DFT results

Crystal	Space group	System	Method	Remark	Result	experiment
Ti4Ge3	I-43d	-	DFT (PBEsol)	-	formation energy per atom -0.69 eV atom⁻¹	-
CaTiO3 (01-12) surface	R-3	-	r2SCAN meta-GGA	-	surface energy 0.95 J m⁻²	-
LaB2C2 (102) surface	P4/mbm	-	r2SCAN+rVV10	-	surface energy 1.95 J m⁻²	-
ZrTe3O8	Ia-3	-	HSE06 hybrid DFT	-	theoretical VBM–CBM gap 5.08 eV	-
Ti2CoNiSb2 (101) surface	P-4m2	ISPIN = 1	r2SCAN meta-GGA	-	surface energy 1.50 J m⁻²	-
VO2(IO3)	Pc	-	HSE06 hybrid DFT	-	theoretical minimum direct band gap 3.73 eV	-
W4Si8N16F	P6_3/mmc	-	r2SCAN meta-GGA	-	volume per atom 10.6 Å3/atom	-
thiogallate-type CdAl2Se4	-	-	HSE06 hybrid DFT	-	theoretical minimum direct band gap 3.13 eV; bandgap calculated with spin–orbit coupling (SOC) 2.99 eV	optical gap 2.95 eV (assuming a direct transition, at room temperature, by optical transmittance and reflectance, on a single crystal), band gap 3.08 eV (13 K, optical energy gap)
CaLaAgHgO4	P2/c	Na replacing Ca (Na_Ca)	the study of a defect (r2SCAN, against HSE06's band edges, with one trapped carrier's self-interaction removed)	-	defect formation enthalpy at mid-gap E_F under the growth conditions most favourable to the defect 0.14 eV	-
CsHf2N3	I4/mmm	-	r2SCAN meta-GGA	with most of the surface rearranged	crystal elongation from the Wulff construction 1; equilibrium crystal shape (ECS) flatness 1.16; surface area fraction of the dominant form on the equilibrium crystal shape 49 %; mean specific surface energy of the Wulff polyhedron 0.95 J m⁻²; E_form (5 nm NP) -1.310 eV atom⁻¹; sphericity of the Wulff shape 0.91	-
ZnAu2SnTe4	I-42m	-	r2SCAN+rVV10	-	volume per atom 31.1 Å3/atom	-
TiO2	Pbcn	-	r2SCAN meta-GGA	-	static dielectric constant for point-charge screening 304.5	-
Sr11O10S	R-3m	-	r2SCAN meta-GGA	-	volume per atom 18.0 Å3/atom	-
SrSn2Bi (0001) surface	R-3m	-	r2SCAN+rVV10	-	surface energy 0.38 J m⁻²	-
Rb3TlCu2Nb2O2Te6	P2_1	-	HSEsol	-	volume per atom 32.6 Å3/atom	-
RbSr2Th2Ti4VO16	P2_1/c	-	r2SCAN meta-GGA	-	total magnetic moment per atom 0.00 Bohr magnetons per atom	-
ordered BaTe0.5Se2.5	Cmm2	-	HSE06 hybrid DFT	-	theoretical VBM–CBM gap 1.85 eV	-
orthorhombic perovskite CaHfO3	-	H interstitial (H_i)	r2SCAN, against HSE06's band edges	-	donor level below the CBM 1.87 eV; acceptor level position above E_v 4.28 eV; depth ΔE of the deepest defect level from the closer of E_c and E_v 1.87 eV; formation energy of H_i⁺ at the VBM relative to H2 gas -1.94 eV	-
Li2O	Fm-3m	gap: HSE06, wavelength: 589, thickness: 500	r2SCAN with independent particles and HSE06's gap, where absorption reaches 1 per μm	by direct transitions alone, 0.51 eV above the indirect gap	absorption onset (α = 1 μm⁻¹) 7.16 eV	-
Sc3Zr6Ga2Ge6Te	Pnma	-	r2SCAN+rVV10	-	bulk modulus K 110 GPa	-
LiCa9PbCuNi4Si8O32	P1	-	r2SCAN meta-GGA	-	mass per unit volume 3.78 g/cm^3; E_hull (compound itself excluded from the hull) 50 meV per atom; cohesive energy (E_coh) 5.83 eV atom⁻¹	-
Rb2LiY4CuTa8O28	C2	(100) surface	r2SCAN meta-GGA	-	depth of the valence band maximum below the vacuum level in semilocal DFT 2.91 eV; χ (semilocal DFT) 0.86 eV	-
CsZn4Al5Te12	P1	-	r2SCAN+rVV10	-	bulk modulus K 32 GPa	-
Mg7GeV15O31(OH)	P1	-	r2SCAN+U	-	mass per unit volume 4.23 g/cm^3; E_hull (compound itself excluded from the hull) 15 meV per atom	-